Simulation summary

Pb₄SnS₅(110) (I4/m, #87), slab thickness = 6.6 Å; HISS; calculated electronic band gap: 1.62 eV [observed: bulk Pb0.8Sn0.2S (alloy, Pnma): band gap 1.22 eV (295 K, diffuse reflectance)]
ordered YSc₃Sb₀.₅As₃.₅ (Imm2, #44); TM; calculated electronic band gap: 0.00 eV
AgMnSe₂(112̄0) (R3m, #160), slab thickness = 3.7 Å; HSE06 hybrid DFT (remark: not the ground state; doubtful); calculated electronic band gap: 0.70 eV
LaGa₂Al₄(100) (Cmmm, #65), slab thickness = 6.3 Å; r2SCAN meta-GGA; calculated electronic band gap: 0.00 eV
ordered GeS₀.₅Te₀.₅(010) (P2₁/m, #11), slab thickness = 6.0 Å; HISS; calculated electronic band gap: 1.39 eV
Sc₃HfPd₄(112̄0) (R3̄m, #166), slab thickness = 9.3 Å; HSE06 hybrid DFT; calculated electronic band gap: 0.00 eV
IrCo₂(001) (C2/m, #12), slab thickness = 5.8 Å; DFT (PBEsol); calculated electronic band gap: 0.00 eV
ordered ZrPtSi₀.₇₅Ge₀.₂₅ (Pm, #6); HSE06 hybrid DFT; calculated electronic band gap: 0.00 eV
LiAlO2 (I41/amd), (110) surface, 8.2 Å film; GW (G0W0 from r2SCAN) (remark: doubtful); calculated electronic band gap: 6.81 eV
Au₂In₆Sn (P3̄m1, #164); BEEF-vdW; calculated electronic band gap: 0.00 eV
Ta2Ni5 (Ibam); HSE06 hybrid DFT; calculated electronic band gap: 0.00 eV
Ta5NbW6 (Immm), (001) surface, 6.8 Å film; HSE06 hybrid DFT; calculated electronic band gap: 0.00 eV
ZrNb₂Mo₂(001) (Cmcm, #63), slab thickness = 4.7 Å; HSE06 hybrid DFT; calculated electronic band gap: 0.00 eV
YCoAl₂(001) (Cmcm, #63), slab thickness = 3.5 Å; PBEsol+DMFT; calculated electronic band gap: 0.00 eV
In₃Se(112̄0) (R3̄m, #166), slab thickness = 7.8 Å; HSE06 hybrid DFT; calculated electronic band gap: 0.00 eV
C54 TiGe₂; DFT-LDA; calculated electronic band gap: 0.00 eV [observed: band gap 0 eV (metallic, no gap)]
Sr2MgSn (Fm-3m); HISS; calculated electronic band gap: 0.00 eV
Fe₂CoNi₃ (P3̄m1, #164); HSE06 hybrid DFT; calculated electronic band gap: 0.00 eV
HfCoGe(001) (Pnma, #62), slab thickness = 10.7 Å; HSE06 hybrid DFT; calculated electronic band gap: 0.00 eV
ordered Mg₀.₂Zn₀.₅Hg₀.₃S₀.₆Se₀.₄ (C2, #5); r2SCAN meta-GGA; calculated electronic band gap: 1.49 eV
Cd2Hg2STe3 (Cm), (010) surface, 4.5 Å film; HISS; calculated electronic band gap: 2.60 eV
LaLu₅N₆ (C2/m, #12); HSE06 hybrid DFT; calculated electronic band gap: 0.93 eV
low quartz (SiO₂); PBEsol+D3(BJ); calculated electronic band gap: 5.86 eV [observed: band gap 9.0 eV (quartz, approximate)]
HfTiTe3 (P21/m); r2SCAN meta-GGA; calculated electronic band gap: 0.00 eV